monoclinic ordered K0.8Na0.2Cl (C2/m) was studied in GGA-PBE, where its computed direct gap Eg,dir equals 5.012 eV.
A 2D form of 4H-stannic sulfide (3-layer stack) was studied in HSE06@PBE, where its computed direct gap Eg,dir equals 2.367 eV. As measured, bulk SnS2 (CdI2 type, P-3m1) has a smallest direct gap of 2.88 eV (single crystal, forbidden direct transitions, optical absorption).
Within PBE0@PBE, a sheet of γ-GaSe (R3m) (3 layers) is found to have a computed direct gap Eg,dir of 2.598 eV. Experimentally, GaSe (R3m) has a band gap of 3.5 eV (film, doped, 1 layer, 77 K, Scanning tunnelling spectroscopy).
A 2D form of hexagonal WSeTe (P6_3mc) (1L) was studied in rev-vdW-DF2, where its computed direct gap Eg,dir equals 1.412 eV.
rhombohedral ordered Sc0.75In0.25N (R-3m) was studied in r2SCAN meta-GGA, where its computed direct gap Eg,dir equals 2.057 eV.
The (11-20) face of rhombohedral LiSbO3 (lithium metaantimonate) (R-3) (film thickness 7.8 Å) was studied in r²SCAN+D3(BJ), where its computed direct gap Eg,dir equals 2.700 eV.
Within r²SCAN+rVV10, a 2D form of rhombohedral TiSn2S3Se3 (R3) (2-layer stack) is found to have a computed direct gap Eg,dir of 0.741 eV.
The (100) face of orthorhombic GeSc2SeTe3 (Imm2) (film thickness 8.6 Å) was studied in HSE06 hybrid DFT, where its computed direct gap Eg,dir equals 1.037 eV.
The (11-20) face of trigonal ordered Mg0.5Zn0.5O (P3m1) (film thickness 9.8 Å) was studied in HSE06@PBE, where its computed direct gap Eg,dir equals 3.863 eV. When Mg0.5Zn0.5O (alloy, P63mc) is measured, the band gap is 4.5 eV (film).
In2SeS (Pm) was studied in HSE06@PBE, where its computed direct gap Eg,dir equals 1.300 eV.
layered hexagonal aluminium nitride (P6_3/mmc) was studied in SCAN, where its computed direct gap Eg,dir equals 3.842 eV. Measurements on AlN (F-43m) find a smallest direct gap of 5.93 eV (film, spectroscopic ellipsometry).
A 2D form of rhombohedral SbAsI6 (R3) (2-layer stack) was studied in PBE+D3(BJ), where its computed direct gap Eg,dir equals 2.039 eV.
Within HSE06@PBE, trigonal GaAl2P3 (P3m1) is found to have a computed direct gap Eg,dir of 2.842 eV.
Within HSE06@PBE, rhombohedral YAlO3 (yttrium monoaluminate) (R-3c) is found to have a computed direct gap Eg,dir of 7.006 eV.
The (100) face of monoclinic ordered PbS0.5Se0.25Te0.25 (C2/m) (film thickness 21.1 Å) was studied in revTPSS, where its computed direct gap Eg,dir equals 0.727 eV.
monoclinic ordered SnS1.5Se0.5 (Cm) was studied in PBE+D3, where its computed direct gap Eg,dir equals 1.196 eV.
Within GGA-PBEsol, the (001) face of monoclinic Al4GeO8 (C2/m) (film thickness 15.1 Å) is found to have a computed direct gap Eg,dir of 2.078 eV.
A (11-20) surface slab of RbSrCO3F (roughly 8 Å in thickness, outermost O sites occupied by Se) was studied in HSE06@PBE, where its computed direct gap Eg,dir equals 3.652 eV.
Within GLLB-SC, monoclinic ordered Sb2Se0.5Te2.5 (Cm) is found to have a computed direct gap Eg,dir of 0.595 eV.
Within HSE06@PBE, the (010) face of monoclinic ordered SnS0.5Te0.5 (Cm) (film thickness 6.4 Å) (remark: doubtful: the step to a band edge, which was taken from another method's bands, may not hold here) is found to have a computed direct gap Eg,dir of 0.606 eV.
Within HSE06@PBE, trigonal ordered Cd0.5Zn0.5Se (P3m1) is found to have a computed direct gap Eg,dir of 1.638 eV. As measured, Cd0.5Zn0.5Se (alloy, F-43m) has a band gap of 2.1 eV (experimental value quoted from Adachi's 2009 compilation).
Within LAK, trigonal GaAl2AsSb2 (P3m1) is found to have a computed direct gap Eg,dir of 0.709 eV.
Within HSE03, a sheet of BN (P-6m2) (3 layers) is found to have a computed direct gap Eg,dir of 5.674 eV. Experimentally, BN (hexagonal (h-BN), P63/mmc) has a smallest direct gap of 6.4 eV (film, 300 K, photocurrent spectroscopy).
The (100) face of tetragonal Li3Cl2I (I4/mmm) (film thickness 5.8 Å) was studied in LAK (remark: doubtful: the cell's symmetry or starting geometry may have kept it from a lower structure), where its computed direct gap Eg,dir equals 3.014 eV.